[SevenNet-l3i5 (machine-learned potential)] Ca3HgO4 in P4/mmm, tetragonal: GH = 54.95 GPa, Young's modulus (Voigt–Reuss–Hill average) = 140.1 GPa, elastic stiffness coefficient c11 = 180.4 GPa, elastic stiffness coefficient c12 = 64.66 GPa, elastic stiffness coefficient c13 = 65.69 GPa, elastic stiffness coefficient c33 = 182.4 GPa
[PBEsol] NaAgCl2 in P-3m1, trigonal, under biaxial strain of -2.25% in the (0001) plane: perpendicular strain ε⊥ along the (0001) normal = 2.985 %
[revPBE] YAl4BN6 in P3m1, trigonal, P = 12 GPa: average electron effective mass = 1.69 m_e
[r²SCAN] HfSnSe4 in Imma, orthorhombic: crystallographic density Dx = 6.336 g/cm^3, mean NN distance = 2.687 angstrom, a-axis length = 7.570 angstrom, lattice parameter b = 7.717 angstrom, lattice parameter c = 11.00 angstrom, ⟨dNN⟩ (Hf site, 6-fold coordination) = 2.684 angstrom
[GFN1-xTB (tight binding)] WZrS3Se in P3m1, trigonal (remark: doubtful: it relaxed to a cell whose proportions differ from the given one's by over 8%): density of states N(E) averaged over approximately EF ± 0.2 eV = 0.196 states/eV per atom
[PBEsol] KScO2 in R-3m, rhombohedral, +3% axial strain in the [1-100] direction: E(ε) − E(0) = 7.216 meV/atom, uniaxial stress (+ tensile, − compressive) = 5.830 GPa
[GFN1-xTB (tight binding)] moissanite-6H (silicon carbide), P63mc (form 1) before relaxation: theoretical minimum direct band gap = 2.961 eV [experiment: SiC (3C, F-43m): smallest direct gap 6.0 eV (298 K)]
[PBE] SrHfCo2Ga10 in Pmmm, orthorhombic: enthalpy of formation = -0.3 eV/atom
[PET-OMat-S (machine-learned potential)] Si2CGe in P3m1: volume = 15 Å3/atom
[PBEsol] RbLaS2 in R-3m: hole effective mass mh* harmonically averaged over directions = 0.747 m_e
[PBEsol] fluorite titanium dioxide: volume = 9 Å3/atom [experiment: TiO2 (P42/mnm): volume 10.39 Å³/atom (300 K, diffraction)]
[rev-vdW-DF2] tellurium diiodide in P42/mnm, tetragonal: volume = 47 Å3/atom